Calculated properties

PBEsol gives a (11-20) slab of Cu<sub>2</sub>InGaO<sub>4</sub> in P-3m1, #164 (film thickness 4.7 Å) an EA of 4.34 eV. revPBE+D3(BJ) gives a 2D form of In<sub>6</sub>Se<sub>5</sub>S in Cm, #8 (number of layers: 2) (remark: doubtful) an EA of 4.56 eV. PBEsol predicts that a (11-20) slab of NbSi<sub>2</sub>C<sub>3</sub> in P3m1, #156 (film thickness 9.4 Å) has an average nearest-neighbour interatomic distance of 1.878 Å, a height difference between the highest and lowest nuclei in the film of 8.154 Å and a smallest interatomic separation of 1.786 Å. PBE predicts that a 2D form of BiSb<sub>3</sub>Se<sub>3</sub>Te<sub>3</sub> (remark: doubtful) has an EA of 4.43 eV. r2SCAN predicts that a (11-20) slab of CaZnO<sub>2</sub> in R-3m, #166 (film thickness 8.0 Å) has an EA of 2.28 eV. optB88-vdW predicts that a sheet of HfZrS4 has an EA of 5.44 eV. PBEsol gives a (010) slab of InGa<sub>2</sub>P<sub>3</sub> in Imm2, #44 (film thickness 5.9 Å) an average nearest-neighbour interatomic distance of 2.373 Å, a height difference between the highest and lowest nuclei in the film of 4.553 Å and a smallest interatomic separation of 2.341 Å. PET-OMAD-S (machine-learned potential) gives a (001) slab of B32 NaIn (film thickness 3.7 Å) a surface energy σ of 0.42 J/m2. PBE+rVV10L predicts that a 2D form of Janus SnSSe (number of layers: 2) has a theoretical direct band gap of 1.182 eV. PBE gives TaNbSe3 in P21/m an average volume per atom of 20.6 Å³ per atom. RPBE+SOC predicts that a (010) slab of V<sub>3</sub>Ga in Cmmm, #65 (film thickness 4.2 Å) has a vacuum work function of 4.35 eV. rev-vdW-DF2 gives a sheet of SnF4 in I4/mmm (1 layer) a theoretical direct band gap of 4.072 eV. MACE-MPA-0 (machine-learned potential) predicts that Lu<sub>2</sub>CoRu<sub>5</sub>B<sub>4</sub> in Cmmm, #65 has an average volume per atom of 12.8 Å³ per atom. PBEsol predicts that a Zr<sub>Nb</sub> center (8-fold site) in Nb<sub>2</sub>W<sub>2</sub>Mo in Cm, #8 (25% Zr substitution) has a density of states N(E) averaged over approximately E<sub>F</sub> ± 0.4 eV of 0.685 states/eV per atom. PBE predicts that Ni<sub>3</sub>Ag<sub>3</sub>Sn<sub>2</sub> in P-4m2, #115 has an E<sub>f</sub> of 0.00 eV/atom. PBE+D3(BJ) predicts that a (11-20) slab of AsP in R3m, #160 (film thickness 9.1 Å) has a theoretical direct band gap of 0.216 eV. In the lab, bulk AsP (alloy, Cmce) shows a band gap of 0.23 eV (FTIR absorption). PBEsol gives a V<sub>O</sub> (q = 0) center (site 2 of 2) in YIn<sub>2</sub>AlO<sub>6</sub> in R3, #146 (40-atom supercell, elemental reference states) a defect formation energy of 4.53 eV. rigid-ion Morse (force field) gives a (110) slab of B3 MgO (film thickness 21.2 Å) a surface energy σ of 1.28 J/m2. As measured, MgO (Fm-3m) has a mean surface energy of 1 J/m² (298 K). PBEsol predicts that a V<sub>N</sub> (q = 0) center (next to 4 Sc and 2 Y) in YSc<sub>2</sub>N<sub>3</sub> in P4/mmm, #123 (48-atom supercell, elemental reference states) has a defect formation energy of 3.15 eV. PBE predicts that the (10-10) surface of wurtzite MgTe in P63mc (12.0 Å film) has an ionisation energy of 5.81 eV. r2SCAN+rVV10 predicts that Na<sub>2</sub>PdC<sub>2</sub> in P-3m1, #164 (remark: doubtful: it includes the strain energy of another functional's geometry) has an E<sub>f</sub> of -0.04 eV/atom. HSE06@PBE predicts that a 2D form of Sn<sub>2</sub>GeS<sub>2</sub>Se<sub>4</sub> in Cm, #8 (number of layers: 2) (remark: doubtful) has an EA of 5.23 eV. LDA predicts that a (11-20) slab of GeSiCSn in P3m1, #156 (film thickness 3.7 Å) has an ionisation energy of 4.99 eV. PBEsol gives a S<sub>W</sub> (q = 0) center in a sheet of WS<sub>2</sub> (W-rich limit, 36-atom supercell) (remark: doubtful: it includes the strain energy of another functional's geometry) a defect formation energy of 7.49 eV.